Q: What does r2SCAN meta-GGA give for monoclinic CsTe<sub>4</sub> (P2<sub>1</sub>/c, #14)?
A: The maximum directional lattice thermal conductivity at 300 K from the Boltzmann transport equation with r2SCAN is 0.38 W/mK.

Q: What does r2SCAN meta-GGA give for inverse Heusler Fe<sub>2</sub>NiAl?
A: The crystallographic density D<sub>x</sub> is 7.06 g/cm³, the energy above the lowest-energy combination of other phases is 50 meV per atom, the cohesion energy is 4.68 eV per atom and the total DOS at the Fermi energy is 0.31 per eV per atom.

Q: What does r2SCAN+U give for monoclinic MgV<sub>2</sub>O<sub>6</sub> (C2/c, #15)?
A: The volume is 13.5 Å^3/atom.
In the lab, MgV2O6 (C2/m) shows a volume of 11.28 Å³/atom (diffraction).

Q: What does r2SCAN meta-GGA give for monoclinic TiMo(PO<sub>4</sub>)<sub>3</sub> (Cc, #9)?
A: The max. atomic moment is 0.50 μ_B, the saturation magnetization is 0.05 T and the E(lowest non-FM order) − E(FM) is 1 meV per magnetic atom.

Q: What does B3LYP give for scheelite-type BaWO<sub>4</sub>?
A: The calculated minimum direct band gap is 6.65 eV, the calculated fundamental gap including spin–orbit effects is 6.59 eV, the crystallographic density D<sub>x</sub> is 6.08 g/cm³ and the energy above the lowest-energy combination of other phases is -156 meV per atom.
In experiments on BaWO4 (I41/a), the density is 6.4 g/cm³ (tetragonal).

Q: What does HSE06 hybrid DFT give for AgCuZnGeTe4 (I-4)?
A: The calculated minimum direct band gap is 0.42 eV, the crystallographic density D<sub>x</sub> is 5.84 g/cm³ and the energy above the lowest-energy combination of other phases is 20 meV per atom.

Task: estimate the r2SCAN+U result for Dy2VO5 (P21/c) (remark: 4f moments left out).
Answer: max. atomic moment 0.71 μ_B, saturation magnetization 0.00 T and E(lowest non-FM order) − E(FM) -2 meV per magnetic atom

Task: estimate the HSEsol result for monoclinic Ge<sub>3</sub>Te<sub>4</sub> (C2/m, #12).
Answer: calculated E<sub>gap</sub> 0.00 eV

Task: estimate the r2SCAN meta-GGA result for a (130)-oriented orthorhombic LiSrIn<sub>4</sub> surface (Immm, #71) (remark: perhaps lowered by a distortion).
Answer: E<sub>surf</sub> 0.68 J/m2

Q: What does r2SCAN meta-GGA give for trigonal ZrNb<sub>2</sub>C<sub>3</sub> (P-3m1, #164)?
A: The crystallographic density D<sub>x</sub> is 7.34 g/cm³, the energy above the lowest-energy combination of other phases is 5 meV per atom, the cohesion energy is 7.68 eV per atom and the total DOS at the Fermi energy is 0.27 per eV per atom.

Q: What does r2SCAN+rVV10 give for tetragonal Al<sub>2</sub>TeS<sub>2</sub> (I4<sub>1</sub>md, #109)?
A: The maximum directional lattice thermal conductivity at 300 K from the Boltzmann transport equation with r2SCAN is 5.66 W/mK.

Task: estimate the r2SCAN meta-GGA result for a (110)-oriented chalcopyrite BeGeP<sub>2</sub> surface.
Answer: E<sub>surf</sub> 1.12 J/m2